DFT results

With GGA-PBE, we obtain for AgRu₂W (Fm3̄m) a density of states within about 0.2 eV of the Fermi level of 0.974 states/eV per atom and a mean Fermi velocity of 3.157 10⁵ m/s. Experiment gives CdSe (wurtzite, P63mc) a bulk modulus of 53 GPa. With GGA-PBEsol, we obtain for zinc-blende cadmium selenide a bulk modulus of 52 GPa. Calculations on Re₂Nb (I4/mmm) with r²SCAN yield a volume of 16 Å³ per atom. Calculations on ordered Ga₀.₅In₀.₅Sb (C222) with r²SCAN yield a volume of 26 Å³ per atom. With GGA-PBEsol, we obtain for Rh₂LaSi₂ (I4/mmm) a density of 7.773 g/cm³, a mean distance to the nearest neighbour of 2.555 Å, a lattice constant a of 4.093 Å, a lattice constant c of 10.22 Å and a mean distance from the Rh site to its 4 nearest neighbours of 2.400 Å. Calculations on ScAgSe2 (P-3m1) (+0.75% biaxial strain in the (0001) plane) with AM05 yield an electron effective mass of 0.46 electron masses. Measurements on unstrained GaAs (zincblende, F-43m) find a band gap of 1.42 eV (300 K, spectroscopic ellipsometry). Calculations on zinc-blende GaAs (F-43m) (+1.5% shear strain between [110] and [001]) with HSEsol yield a computed band gap of 1.1 eV. Experimentally, NaLuS2 (R-3m) has a volume of 21.49 Å³/atom (293 K, diffraction). Calculations on NaLuS2 (C2/m) with GGA-PBEsol yield a volume of 21 Å³ per atom. As measured, InNaS2 (R-3m) has a = 3.803, c = 19.89 Å (powder, X-ray diffraction). With GGA-PBEsol, we obtain for InNaS₂ (R3̄m) a lattice constant a of 3.800 Å, a lattice constant c of 19.90 Å, a density of 4.042 g/cm³ and a mean distance to the nearest neighbour of 2.694 Å. Calculations on rock-salt scandium antimonide (Fm3̄m) with GGA-PBE yield a density of states within about 0.2 eV of the Fermi level of 0.180 states/eV per atom, a mean Fermi velocity of 6.580 10⁵ m/s, a shear modulus (Hill average) of 36.10 GPa, a Young's modulus (Hill average) of 91.72 GPa, an elastic constant C11 of 153.0 GPa and an elastic constant C12 of 23.35 GPa. With SevenNet-0 (machine-learned potential), we obtain for ZnSnO₂ (I4̄2d) a formation energy of -1.1 eV per atom. Calculations on Sn₂CuAg (P3m1) with SevenNet-0 (machine-learned potential) yield a volume of 22 Å³ per atom. Calculations on CsRb3Pd2C4 (Cm) with GGA-PBEsol yield a shear modulus (Hill average) of 14.12 GPa, a Young's modulus (Hill average) of 37.24 GPa, a highest zone-centre vibration of the computed cell of 1827 cm⁻¹, an energy of mixing from Rb2PdC2 and Cs2PdC2 in the P-3m1 structure of 2.804 meV/atom, a Poisson's ratio (Hill average) of 0.319 and a longitudinal speed of sound in a polycrystal of 3.608 km/s. In experiments on unstrained TiB2 (P6/mmm), the band gap is 0 eV (a metal, no gap). With GGA-PBE, we obtain for hexagonal titanium diboride (uniaxially strained by +2.4% along [11̄00], zero transverse strain) a computed band gap of 0.0 eV. Calculations on YGa₂N₃ (P3m1) with GGA-PBEsol (remark: doubtful: the cell is unstable against strain in DFT) yield an elastic constant C11 of 231.0 GPa, an elastic constant C12 of 98.96 GPa, an elastic constant C13 of 83.93 GPa, an elastic constant C33 of 316.9 GPa and an elastic constant C44 of -27.30 GPa. Calculations on RuGe2 (I4/mmm) with GGA-PBEsol yield a lowest optical phonon at the zone centre (negative if imaginary) of 122.9 cm⁻¹.